- SnSSe in Cm, #8, free-standing 2D crystal, number of layers: 2: LDA calculated E_gap 0.8 eV [expt.: SnSSe (alloy, P-3m1): band gap 1.59 eV (nanostructure, diffuse reflectance)]
- NaN₃ (100) in C2/m, #12, 17.7 Å slab: HSE06@PBE calculated E_gap 5.4 eV
- Rh₂S₃ (0001) in R-3c, #167, 5.3 Å slab: PBEsol calculated E_gap 0.0 eV [expt.: bulk Rh2S3 (Pbcn): band gap 0.8 eV (300 K, thermal activation)]
- NaLi₂H₃ (10-10) in P-3m1, #164, 13.1 Å slab: HSE06@PBE calculated E_gap 3.8 eV
- ordered In₀.₅Al₀.₅Sb in I-42d, #122: HSE06@PBE calculated E_gap 1.2 eV
- MgPbO₂ (100) in P4/nmm, #129, 9.6 Å slab: vdW-DF-cx calculated E_gap 1.4 eV
- MgZnSiO₄ in Imma, #74: PBEsol+D3(BJ) calculated E_gap 2.9 eV
- WMoSe3Te in P2/m, sheet, 2 layers: GLLB-SC calculated E_gap 1.7 eV
- ZnO in P42/mnm: HSE06@PBE calculated E_gap 2.6 eV [expt.: ZnO (adamantine, P63mc): band gap 3.3 eV (300 K)]
- Ni₅Li₄Ga (110) in P4/m, #83, 8.8 Å slab: PBE calculated E_gap 0.0 eV
- GeSb₂Se₂Te₂ in R3m, #160, free-standing 2D crystal, number of layers: 2: rev-vdW-DF2 (remark: doubtful: the gap is so narrow that the bands may be crossed or inverted) calculated E_gap 0.0 eV
- BaPSe₃ in P2₁/c, #14: HSE06 calculated E_gap 3.1 eV